Computed values

- ZrTaSnS₆ (Cm, no. 8): TM theoretical band gap 0.00 eV
- Li₆TeO₆ (R3̄, no. 148): DFT (PBEsol) (remark: doubtful) volume per atom 10.5 Å³ per atom; vs experimental value: volume 9.69 Å³/atom (diffraction)
- LuYO4 (Cm): MACE-MPA-0 (machine-learned potential) frequency of the lowest Γ-point optical mode (negative values denote imaginary frequencies) 105.3 1/cm
- V₅RuGe₂ (P4̄m2, no. 115): DFT (PBEsol) (remark: without LO-TO splitting) highest-frequency Γ mode without LO–TO splitting 319 1/cm
- SrRu2Ge2 (I4/mmm): PBEsol+SOC density of electronic states g(E) within roughly 0.2 eV on either side of the Fermi level 0.436 states/eV per atom
- TeO2 (C2/c), +1.5% shear strain between [100] and [010]: r²SCAN+D3(BJ) directionally averaged hole effective mass (harmonic mean) 0.986 mₑ, E(ε) − E(0) 0.215 meV/atom, shear component of the stress tensor 0.271 GPa
- TiFeNi₂ (I4/mmm, no. 139): DFT (PBEsol) longitudinal wave velocity of the polycrystalline aggregate 6.413 km s⁻¹, speed of sound (shear waves, polycrystal) 3.464 km s⁻¹, elastic Debye temperature θ_D 509.9 K
- cubic perovskite SrNbO3 (Pm-3m), -1% biaxial strain in the (001) plane: DFT (PBEsol) density of electronic states g(E) within roughly 0.2 eV on either side of the Fermi level 0.233 states/eV per atom, E(ε) − E(0) 3.381 meV/atom, mean in-plane stress σ_∥ (positive = tensile) -4.233 GPa
- Ag₃TlGa₂Te₆ (I4̄, no. 82): r2SCAN meta-GGA single-crystal elastic constant C13 36.55 GPa, single-crystal elastic constant C33 54.30 GPa, single-crystal elastic constant C44 21.17 GPa, polycrystalline Poisson's ratio ν (Hill average) 0.338, longitudinal wave velocity of the polycrystalline aggregate 3.213 km s⁻¹, speed of sound (shear waves, polycrystal) 1.589 km s⁻¹
- Pb2I3Br (P-3m1), on the lattice of Ba2I3Br: r2SCAN meta-GGA (remark: doubtful: two programs disagree under PBEsol) m_e* 0.64 mₑ
- FeHf₂Ga₂ (P4/mbm, no. 127): PET-OMat-S (machine-learned potential) volume per atom 17.0 Å³ per atom
- Mn₈P₂Sb₅As (Cm, no. 8): PBEsol+DMFT highest long-lived on-site d-electron moment in the paramagnetic (PM) phase 2.356 μB, largest instantaneous d-shell magnetic moment 2.825 μB